r2SCAN+rVV10 gives wurtzite AlN carrying Si on the cation sublattice at 2.08% site occupancy and C on the anion sublattice at 2.08% site occupancy (zero stress, one Al47SiCN47 special quasirandom structure (SQS), single-domain) (remark: this method missed its lab check) a piezoelectric constant d33 of 5.1 pm/V, a piezoelectric constant d31 of -2.1 pm/V, a piezoelectric constant d15 of -2.5 pm/V and a piezoelectric constant d33,f of a clamped film (along c) of 3.92 pm/V.

ωB97M-V//PBE0-D3(BJ) predicts that the gas-phase reaction Mo(CO)5(py) → Mo(CO)4(py) + CO (py: pyridine) (remark: this method missed its lab check) has a bond dissociation enthalpy at 298 K of 143.7 kJ/mol, a Gibbs energy of reaction at 298 K and 1 bar of 93 kJ/mol, a Gibbs energy of reaction at 500 K and 1 bar of 57 kJ/mol and a Gibbs energy of reaction at 700 K and 1 bar of 21 kJ/mol.

optB88-vdW//rev-vdW-DF2 predicts that CH3F(ads) on IrAl(110) with Al/Ir termination (remark: the same calculation in rev-vdW-DF2 missed its lab check) has an adsorption energy (negative if bound) of -0.35 eV and a formation energy (against CH4(g), HF(g) and H2(g)) of 0.72 eV.

HSE06 ΔSCF on r2SCAN geometries gives a Zn atom (with a share of the trapped electrons; neighbours O at 1.97, 1.97 and 2.01 Å; nearest metal Zn at 2.51 Å; 5.08 Å from the defect) at an O vacancy holding one H (charge -1; as H on metal; the missing O was bonded to 4 Zn; nearest metals Zn at 1.8 Å, Zn at 1.8 Å, Zn at 2.2 Å, Zn at 2.7 Å and Zn at 3.3 Å) in amorphous GaZnO_x (Ga/Zn = 1/5) (remark: not checked against measurements; a learned potential made the glass; metals trap two of the electrons, and in HSE06 such forms are almost never as stable as charge +1; without the cell's charged background, about 0.2 eV higher per unit of positive charge) a core-level Zn 2p binding-energy shift (relative to its element's mean in the defect-free film) of -0.61 eV.

PBEsol predicts that a ruthenium adatom on silver (111) (remark: the same calculation in r2SCAN+rVV10 missed its lab check on barriers) has a hopping diffusion barrier in the easiest direction of 0.034 eV.

r²SCAN predicts that an O atom (bonded to 3 In and 1 Zn; 3.22 Å from the defect) at an O vacancy (charge 0; the missing O was bonded to 1 In, 1 Ga and 2 Zn; nearest metals Ga at 1.5 Å, Zn at 1.8 Å, In at 2.3 Å, Zn at 2.6 Å and Ga at 3.4 Å) in amorphous InGaZnO4 (cooled at 270 K/ps) (remark: not checked against measurements; a learned potential made the glass; the structure isn't a minimum in HSE06; includes a lasting rearrangement of the glass; with the core hole its sign may differ) has an initial-state O 1s binding-energy shift (relative to its element's mean in the defect-free film) of -0.32 eV and an initial-state O 1s binding-energy shift (relative to the same atom without the defect) of 0.06 eV.

LDA predicts that an α-In2Se3-type monolayer of In2S3 at the transition state of uniform polarization reversal (the polar form is taken with its fourfold metal below and sixfold above, doped by two symmetric gates, carriers at 300 K, atoms held fixed) (remark: not checked against measurements) has an electronic free energy relative to its polar form with 10×10¹³ holes per cm² of 44.61 meV per 5-atom cell, an electronic free energy relative to its polar form with 3×10¹³ holes per cm² of 32.04 meV per 5-atom cell, an electronic free energy relative to its polar form with 1×10¹³ holes per cm² of 28.78 meV per 5-atom cell, an electronic free energy relative to its polar form with no carriers of 27.26 meV per 5-atom cell, an electronic free energy relative to its polar form with 1×10¹³ electrons per cm² of 28.65 meV per 5-atom cell and an electronic free energy relative to its polar form with 3×10¹³ electrons per cm² of 31.41 meV per 5-atom cell.

RPBE//rev-vdW-DF2 predicts that the breakup of a C6 chain into CCCC and C2 (all adsorbed) on the aluminum/scandium-terminated (111) face of Al3Sc (chain-C6: a chain of bare carbon atoms) (remark: not checked against measurements; the surface itself rearranges) has a reaction energy (each species adsorbed separately) of 0.22 eV.

harmonic transition-state theory on optB88-vdW//rev-vdW-DF2 gives the reaction SiClF2* → SiF2* + Cl* on Ni/Si-terminated NiSi(010) (axes b < a < c) (remark: the same calculation in rev-vdW-DF2 missed its lab check on barriers) a log10 of the forward rate constant in s⁻¹ (200 °C) of 11.2, a log10 of the forward rate constant in s⁻¹ (300 °C) of 11.5, a log10 of the forward rate constant in s⁻¹ (400 °C) of 11.7 and a log10 of the backward rate constant in s⁻¹ (300 °C, per site at unit coverages) of 7.9.

RPA on r2SCAN's orbitals predicts that one Na atom inserted into a silicon-rich a-SiN:H network containing 13% hydrogen (q = +1, mean over supercells) (remark: not checked against measurements; the glass is a bond-switching model; a lower path may be missing; from 1 of 2 cells) has a change from r2SCAN in the barrier to migrate 10 Å from its lowest site of 0.05 eV.

PBE0-D3(BJ)//ωB97X-D3(BJ) gives the gas-phase dissociative electron attachment e⁻ + Si(NH2)(OMe) → Si(OMe)⁻ + NH2 (remark: not checked against measurements) a thermochemical threshold energy at 0 K of 3.75 eV.

B3LYP-D4/C-PCM gives the first transition state in the aqueous cleavage of the Si-N bond of Si(OH)3-N(SiH3)2 (a cluster model of silicon nitride) by water (helped by ethylenediamine) (3 further explicit waters, etchant at 1 mol/L, associative path; at this point: Si-O forms and H transfer) a Si-N distance (bond to the leaving group) of 1.748 Å, a magnitude of the imaginary frequency of 148 cm-1, a Si-O distance (forming bond) of 2.087 Å and an angle between the forming bond and the bond to the leaving group of 86 degrees.

LAK + Boltzmann transport with a constant relaxation time predicts that Ca2Cu6P5 [I4/mmm] (structure optimized with r2SCAN) (remark: the same calculation in r2SCAN missed its lab check on Hall coefficients for a constant mean free path) has an ordinary weak-field Hall coefficient at 295 K (negative if electron-like) (field along a) of 5.85 ×10⁻¹⁰ m³/C, an ordinary weak-field Hall coefficient at 295 K (negative if electron-like) (field along c) of 3.95 ×10⁻¹⁰ m³/C and an ordinary weak-field Hall coefficient at 295 K (negative if electron-like) (averaged over directions) of 5.22 ×10⁻¹⁰ m³/C.

PBEsol on r2SCAN+rVV10 geometries gives a free-standing (011) film of 5 cation layers cut from non-polar orthorhombic (Pbcn) Hf0.5Zr0.5O2 (indexed on a 4.9 × 5.7 × 5.2 Å cell, Hf and Zr in alternate planes, bare) (remark: not checked against measurements; it may have no barrier to the lower form; only metastable) a surface energy (mean of both faces) of 1.67 J/m2, an energy relative to the bulk monoclinic (P21/c) phase of 943.4 meV per cation and a magnitude of the difference between its faces' vacuum levels of 0.27 eV.

HSE06 on r2SCAN geometries predicts that an O atom (neighbours Ga at 1.82 Å (which has 4 O), Zn at 2.06 Å (4 O), Zn at 2.06 Å (4 O), In at 2.33 Å (5 O); 3.4 Å from the defect) at an O vacancy holding one H (charge +1; as H on metal; the missing O was bonded to 3 In; nearest metals In at 2.0 Å, In at 2.5 Å, Zn at 2.8 Å, In at 2.9 Å and In at 3.3 Å) in a-InGaZnO (In:Ga:Zn = 4:2:3) (remark: such values missed their lab check; a learned potential made the glass) has a quadrupole coupling C_Q of ¹⁷O of -3.00 MHz and a field-gradient asymmetry η of 0.81.

RPBE//rev-vdW-DF2 gives the reaction NHN* → NH* + N* on N-terminated ε-TaN(10-11) (remark: not checked against measurements) a reaction energy (each species adsorbed separately) of -1.81 eV.

HSE06-D3(BJ)//r2SCAN+rVV10 gives the etch step (*Si)2(*SiH)GeF + HF(g) + H2O(g) → (*Si)2GeF2 + *SiH2 + H2O(g) (HF breaking the Ge-Si dimer bond, with H2O as the proton's relay) on Si0.5Ge0.5(100)(2×1) with one H per dimer atom (initial first coordination shell of one Ge: F at 1.76 Å and Si at 2.40, 2.41, 2.45 Å, in-plane cell area 1.22 nm²) (remark: not checked against measurements; one random arrangement of the alloy) a co-adsorption energy of both molecules before reaction (negative if bound) of -0.87 eV, a reaction energy (from the separated reactants to the separated products) of -0.57 eV, a reaction energy (from the separated reactants to the adsorbed products, before desorption) of -0.84 eV and a desorption energy of the gaseous product of 0.27 eV.

rev-vdW-DF2 gives BHF* dissociation to BH* + F* at the (111) surface of molybdenum (remark: not checked against measurements) a reaction energy (each species adsorbed separately) of -0.33 eV.

a collision-limit estimate on PBE0-D3(BJ) predicts that the gas-phase reaction ReCl(CO)5 → Re(CO)5 + Cl (remark: not checked against measurements) has a log10 of an upper bound on the high-pressure rate constant in s⁻¹ (200 °C) of -20.8, a log10 of an upper bound on the high-pressure rate constant in s⁻¹ (300 °C) of -14.2 and a log10 of an upper bound on the high-pressure rate constant in s⁻¹ (400 °C) of -9.6.

HISS gives missing O atom with F added, near the boundary of amorphous Al2O3 on amorphous In3GaZn2O8 (0.6 Å deep in a-In3GaZn2O8, measured from interface 2) (remark: one site in one model; a lower structure may be missing; not checked against measurements) a passivation reaction energy (negative if exothermic) exchanging atoms with F2 molecules (Fermi level at mid-gap of amorphous In3GaZn2O8) of -4.20 eV and a passivation reaction energy (negative if exothermic) from HF, releasing 1/2 H2 (Fermi level at mid-gap of amorphous In3GaZn2O8) of -1.16 eV.

PBE0-D3(BJ)//ωB97X-D3(BJ) gives an intermediate of the gas-phase protolysis Ru(EtCp)(dmpd) + HI → Ru(EtCp)I + Hdmpd (singlet, whose only reacting bonds are the old Ru-C and the new H-C; Hdmpd: 2,4-dimethyl-1,3-pentadiene, dmpd: 2,4-dimethylpentadienyl) (remark: not checked against measurements) an enthalpy at 298 K relative to the separated reactants of -17.6 kJ/mol.

PBEsol predicts that ZrCd [P4/nmm] (r2SCAN structure) has a product ρλ of resistivity and mean free path (constant mean free path, along a) of 11.0 ×10⁻¹⁶ Ω m², a product ρλ of resistivity and mean free path (constant mean free path, along c) of 21.8 ×10⁻¹⁶ Ω m² and a product ρλ of resistivity and mean free path (constant mean free path, from the conductivity's mean over directions) of 13.2 ×10⁻¹⁶ Ω m².

ωB97M-V without VV10//ωB97X-D3(BJ) predicts that gaseous InF3(C2H4) (name: (ethylene)trifluoroindium) has a dipole moment of 4.61 D.

LAK gives Na3B20 [Cmmm] (r2SCAN structure, axes c < a < b) a ballistic conductance per area (across the (001) plane) of 0.143 ×10¹⁵ S/m², a ballistic conductance per area (across the (100) plane) of 0.269 ×10¹⁵ S/m², a ballistic conductance per area (across the (010) plane) of 0.149 ×10¹⁵ S/m², a ballistic conductance per area (across the (110) plane) of 0.259 ×10¹⁵ S/m², a ballistic conductance per area (across the (101) plane) of 0.232 ×10¹⁵ S/m² and a ballistic conductance per area (across the (011) plane) of 0.150 ×10¹⁵ S/m².

RPBE//rev-vdW-DF2 predicts that VSi2(10-10) [P6222] (outer planes as cut: Si/V2/Si/Si2 at depths of 0.0/0.7/1.4/2.0 Å) (remark: not checked against measurements) has a work function of 4.16 eV. In experiments on VSi2 (P6222), the work function is 3.2 eV (298 K).

r2SCAN+rVV10 gives a vacuum-separated HfO2 (-101) slab containing 8 cation layers and constructed from the monoclinic structure (space group P21/c) (NH-for-O exchange at a coverage of 3 per 35 Å² on each surface) (remark: not checked against measurements; sensitive to the arrangement of H) a magnitude of the difference between its faces' vacuum levels of 0.01 eV and a change in ionisation energy from the bare film (from the bulk band edge, mean of both faces) of -1.61 eV.

ωB97M-V/SMD//B3LYP-D4 gives the intermediate in the aqueous cleavage of the Si-O bond of SiH3-OH by HF with H3O⁺ (3 further explicit waters, etchant at 1 mol/L, its parts already together, associative path; at this point: adduct) a Si-O Wiberg bond order (bond to the leaving group) of 0.25, an intrinsic atomic orbital charge on the central Si of 1.07 e, an intrinsic atomic orbital charge on the leaving O of -0.74 e and a Si-F Wiberg bond order (new bond) of 0.51.

RPBE//rev-vdW-DF2 gives fluorite-type PtAl2 a formation energy of -0.88 eV/atom. Measurements on it find a formation enthalpy of -252 kJ/mol, or -0.8706 eV/atom (quoted from the de Boer and Pretorius compilations).

scalar-relativistic Hartree-Fock predicts that a free pair of neutral calcium and lutetium atoms (spin-polarized (unrestricted), lowest state found) (remark: unlike r2SCAN's) has a net number of unpaired spins (2 Å apart) of 1, a net number of unpaired spins (2.2 Å apart) of 1, a net number of unpaired spins (2.4 Å apart) of 1 and a net number of unpaired spins (2.6 Å apart) of 1.

ωB97M-V/SMD//B3LYP-D4 predicts that the hydrolysis of the Si–C bond in Si(OH)3-CH2SiH3 (a cluster model of SiC or SiCO) by water in aqueous solution (associative pathway in pure water, 3 extra explicit H2O) (remark: this method missed its lab check; in ωB97M-V/SMD it lies below a neighboring minimum, so is no barrier from that side) has a Gibbs energy of the first transition state relative to the separated reactants (Si-O forms and 2 H transfers, 25 °C) of 109.5 kJ/mol.

RPBE//rev-vdW-DF2 gives the reaction Al(Me-amd)(CH3)2* → Al(CH3)2* + Me-amd* on Rh(111) (Me-amd: N,N'-dimethylacetamidinate) an activation barrier from the adsorbed reactant of 0.27 eV and an energy of the transition state relative to the gas-phase reactant of 0.15 eV.

r2SCAN with semicore states gives a Zn atom (bonded to 5 O at 2.01 to 2.33 Å) in amorphous InZnO_x (In/Zn = 1/5) (melt-quench model no. 2, without defects) (remark: such values missed their lab check; a learned potential made the glass) a quadrupole coupling C_Q of ⁶⁷Zn of -12.4 MHz.